Computed values

In the lab, NaBr (Fm-3m) shows a band gap of 7.5 eV (rock-salt, approximate). We ran DFT-PBEsol on rock-salt NaBr (Fm-3m) and found that its calculated bandgap energy is 4.05 eV. When rhombohedral Au₂CuSr(112̄0) surface (R3̄m) (11.1 Å film) is calculated with DFT-r2SCAN, the calculated bandgap energy is 0.00 eV. When orthorhombic ordered CsMgZn₃As₀.₅P₂.₅ (Fmm2) is calculated with DFT-PBEsol, the calculated bandgap energy is 0.47 eV. When trigonal CuPt₂Si₂Sr (P3̄m1) is calculated with HSEsol, the calculated bandgap energy is 0.00 eV. As measured, RuGe0.5Si0.5 (alloy, P213) has a band gap of 0.2 eV (electrical transport). When cubic ordered RuGe₀.₅Si₀.₅ (Fm3̄m) is calculated with WC, the calculated bandgap energy is 0.00 eV. When a (110) film of Y2NiIn (about 7 Å thick (on the ordered crystal's own axes)) is calculated with DFT-r2SCAN, the calculated bandgap energy is 0.00 eV. When the (110) surface of Zr4Ru (I4/m) (11.0 Å film) is calculated with HSEsol, the calculated bandgap energy is 0.00 eV. When monoclinic ordered Sc₄CTe₀.₅Se₀.₅S (C2/m) is calculated with mTASK, the calculated bandgap energy is 0.00 eV. When rhombohedral Cl₆MnSnTl₂(112̄0) surface (R3̄) (3.7 Å film) is calculated with DFT-HSE06 (remark: not the ground state), the calculated bandgap energy is 2.47 eV. When monoclinic BiO₂S₄Sb₃ (Cm) is calculated with GW (G0W0 from r2SCAN), the calculated bandgap energy is 1.35 eV. When BaAu2BiSb (P4/nmm) is calculated with DFT-HSE06, the calculated bandgap energy is 0.00 eV. When hexagonal Cu₃Ga₂Y(101̄0) surface (P6₃/mmc) (7.1 Å film) is calculated with DFT-HSE06, the calculated bandgap energy is 0.00 eV. We ran r2SCANh on monoclinic Mg₂OS₄Zn₃ (C2) and found that its calculated bandgap energy is 3.38 eV. We ran DFT-PBEsol on orthorhombic ordered In₀.₆Ga₀.₄As₀.₆Sb₀.₄(100) surface (Imm2) (6.5 Å film) and found that its calculated bandgap energy is 0.00 eV. We ran HISS on triclinic CuO₆Y₃ (P1̄) and found that its calculated bandgap energy is 2.95 eV. We ran r2SCAN+SOC on tetragonal Nb₂Ta(001) surface (I4/mmm) (9.8 Å film) and found that its calculated bandgap energy is 0.00 eV. We ran DFT-HSE06 on monoclinic Ge₂Hf₂Ni(010) surface (C2/m) (3.9 Å film) and found that its calculated bandgap energy is 0.00 eV. When trigonal Al₂Cu₃Hf₂Ni(112̄0) surface (P3m1) (4.1 Å film) is calculated with DFT-HSE06, the calculated bandgap energy is 0.00 eV. When monoclinic CoNi₄Ru₃Si₄ (Pm) is calculated with DFT-PBEsol, the calculated bandgap energy is 0.00 eV. We ran HSEsol on a slab cut parallel to the (101) plane of Al₄Cr (about 12 Å thick ({215} on the underlying tetragonal axes), with Au for the outermost Al) and found that its calculated bandgap energy is 0.00 eV. We ran DFT (LDA) on monoclinic AlGa₂P₂Sb(010) surface (Cm) (6.0 Å film) and found that its calculated bandgap energy is 0.26 eV. When the (100) surface of Y5InTe4 (I4/m) (9.6 Å film) is calculated with HISS, the calculated bandgap energy is 0.00 eV. We ran r2SCAN+SOC on the (0001) surface of Ir2Pt (P-3m1) (6.7 Å film) and found that its calculated bandgap energy is 0.00 eV. We ran DFT-HSE06 on tetragonal Al₃Co₂Ni (P4/mmm) and found that its calculated bandgap energy is 0.00 eV.